DFT results

At the r2SCAN level, InAl4N2As3 [I-4m2] (remark: without LO-TO splitting) shows an ω_max(Γ) of 552 cm^-1. At the PBEsol level, ordered Cs0.2Rb0.8I0.2Cl0.8 [Imm2] shows an average high-frequency dielectric constant of 2.522 and a n∞ (orientational average) of 1.588. According to LDA, Ti2RuPdGa2 [P-6m2] (at 12 GPa) has a volume of 13.3 Å³/atom. According to r2SCAN, manganese aluminum boride MAB phase (+1% [100] uniaxial strain) has a DOS within ~0.2 eV of EF of 0.319 states/eV per atom, a spin polarization near EF of 60.06 %, a maximum spin magnetic moment on a single atom of 0.530 Bohr magnetons, an E_strained − E_unstrained of 0.935 meV/atom and a uniaxial tensile stress (negative in compression) of 3.557 GPa. In experiments on unstrained Mn2AlB2 (Cmmm), the ordered moment is 0.71 μB (for Mn, at 1.6 K, by neutron diffraction). According to PBEsol, Ta3Mo3Al2C4 [P-3m1] has a K0 of 235 GPa. According to SevenNet-l3i5 (machine-learned potential), Mg2CdZnS4 [R3m] has a volume of 23.1 Å³/atom. According to r2SCAN, BaAu2Sn2 [I4/mmm] (+3% shear strain between [110] and [001]) has a mean distance to the closest neighbouring atom of 2.967 Å, a minimum distance from Sn to its nearest neighbors of 2.810 Å and a distance from Sn to its farthest first-shell neighbor of 2.838 Å. At the AM05 level, zinc blende quicklime shows an ε(0) of 7.2. In experiments on CaO (Fm-3m), the static permittivity is 11.8 (283 K, dielectric measurement at 2 MHz).